DFT results

Al1 Au1 Zr1 (space group P6_3mc, no. 186) by HSE -> DOS near EF (about ±0.2 eV) 0.203 states/eV per atom
Ga1 N1 (space group Cmc2_1, no. 36) by GGA-PBEsol -> bulk elastic modulus 188 GPa [experiment: Ga1 N1 (hexagonal, P63mc): bulk modulus = 188 GPa]
Al1 Ga1 La1 (space group P-6m2, no. 187) by WC (remark: without LO-TO splitting) -> highest phonon wavenumber at q = 0 (without LO–TO splitting) 330 cm^-1
Se1 Te3 Zn4 (space group Cmmm, no. 65) by PET-OMat-S (machine-learned potential) (remark: without LO-TO splitting) -> highest phonon wavenumber at q = 0 (without LO–TO splitting) 150 cm^-1
Ga3 In1 P1 Sb3 (space group P3m1, no. 156) by GGA-PBEsol -> lowest ω_opt(Γ) (< 0 if imaginary) 28.52 cm^-1
As3 Hg1 Mg1 P1 Sn2 (space group P1, no. 1), +0.75% biaxial strain in the (001) plane by PET-OMat-S (machine-learned potential) -> average volume per atom 29 A^3/atom
Ba1 Cd1 In1 Pt2 (space group F222, no. 22) by r2SCAN+D3(BJ)-ATM -> enthalpy of formation -0.7 eV atom⁻¹
Ir1 Mn1 Ni1 V1 (space group Pmmm, no. 47), +2% uniaxial strain along [100], other dimensions held by MACE-MPA-0 (machine-learned potential) -> lowest ω_opt(Γ) (< 0 if imaginary) 141.9 cm^-1
Pt2 Se6 Sn1 (space group P-3m1, no. 164), +1% biaxial strain in the (0001) plane by HSE06+D3(BJ) -> average volume per atom 21 A^3/atom
L10 AuCu, +1% uniaxial strain along [100] by rMS-RPBEl -> DOS near EF (about ±0.2 eV) 0.279 states/eV per atom, average electron speed at the Fermi level 9.684 10⁵ m/s, σ (uniaxial, tension positive) 1.702 GPa
Mg1 O3 Zn2 (space group P3m1, no. 156), +2% biaxial strain in the (0001) plane by PET-OMAD-S+D3(BJ) (machine-learned potential) -> mean phonon thermal conductivity κph at a temperature of 300 K 33.59 W/m·K, κL perpendicular to c at 300 K 36.80 W/m·K, lattice thermal conductivity parallel to c (300 K) 27.16 W/m·K, κl,avg (300 K, no isotope scattering) 36.05 W/m·K
BN (space group P-6m2), +1.5% uniaxial strain along [0001] by HSE -> calculated minimum vertical band gap 5.858 eV [experiment: BN (hexagonal (layered), P63/mmc): smallest direct gap = 6.42 eV (film, 300 K, photocurrent excitation spectroscopy)]
B3 Nb1 (space group R-3m, no. 166) by r2SCAN+SOC -> enthalpy of formation -0.4 eV atom⁻¹
Ba1 Si2 (space group P6/mmm, no. 191) by HSE -> DOS near EF (about ±0.2 eV) 0.455 states/eV per atom, average electron speed at the Fermi level 7.091 10⁵ m/s
1T-HfS2 (space group P-3m1, no. 164), +1% biaxial strain in the (0001) plane by r2SCAN+D3(BJ) -> lowest ω_opt(Γ) (< 0 if imaginary) 156.6 cm^-1
Co1 Pd2 Sc3 (space group P4/mmm, no. 123) by LDA+SOC -> DOS near EF (about ±0.2 eV) 0.693 states/eV per atom, maximum atom-resolved spin moment 0.001 μ_B
Si1 Ta1 (space group Pnma, no. 62) by RPA@r2SCAN -> enthalpy of formation -0.4 eV atom⁻¹
Al1 As3 Ga3 P1 (space group Pmm2, no. 25), +3% biaxial strain in the (001) plane by GGA-PBEsol -> average volume per atom 23 A^3/atom
La1 Pd1 Si1 Sn2 (space group I4mm, no. 107) by HSE (remark: without LO-TO splitting) -> highest phonon wavenumber at q = 0 (without LO–TO splitting) 347 cm^-1
Au2 Cu1 Zn1 (space group I-4m2, no. 119) by r²SCAN -> average volume per atom 15 A^3/atom
In2Ga2SSe3 (space group Pm) by r2SCAN+D4 -> lowest ω_opt(Γ) (< 0 if imaginary) 48.77 cm^-1
As1 P1 Rb2 S4 (space group P1, no. 1) by HSE -> calculated bandgap 2.7 eV
Ni6 Sc4 Ti1 V1 (space group C2/m, no. 12), at 15 GPa by r2SCAN+rVV10 -> DOS near EF (about ±0.4 eV) 0.721 states/eV per atom
Cu2 Hg1 S4 Si1 (space group Pc, no. 7), +4.5% shear strain between [001] and [010] by HSE -> calculated bandgap 1.9 eV